First-principles data

When tetragonal BiTaO4 (space group P-4m2, tetragonal) is calculated with DFT-PBEsol, the average volume per atom is 12.2 A^3/atom. Experimentally, BiTaO4 (Pnna) has a volume of 13.72 Å³/atom (diffraction). When tetragonal CuTe (space group P4/nmm, tetragonal) is calculated with r2SCAN+rVV10, the average volume per atom is 22.7 A^3/atom. When CuTe (Pmmn) is measured, the volume is 21.37 Å³/atom (diffraction). We ran MACE-MPA-0 (machine-learned potential) on HfCoSi (space group Pnma) (-1% biaxial strain in the (010) plane) and found that its average volume per atom is 14.4 A^3/atom. We ran DFT-HSE06 on chalcopyrite ZnGeAs2 (at 1 GPa) and found that its average volume per atom is 22.4 A^3/atom. Measurements on ZnGeAs2 (I-42d) at ambient pressure find a volume of 22.40 Å³/atom (diffraction). When monoclinic Ta2NbTe4 (space group Pm, monoclinic) is calculated with DFT-PBEsol, the average volume per atom is 25.0 A^3/atom. When Cu4Rh (space group I4/m) is calculated with SevenNet-l3i5 (machine-learned potential), the average volume per atom is 12.4 A^3/atom. We ran PET-OMAD-S (machine-learned potential) on monoclinic In7GaAs4Bi4 (space group Pm, monoclinic) (+1% uniaxial strain along [010]) and found that its average volume per atom is 32.2 A^3/atom. When Cu7Ag (space group Fm-3m) is calculated with DFT-r2SCAN, the average volume per atom is 12.2 A^3/atom.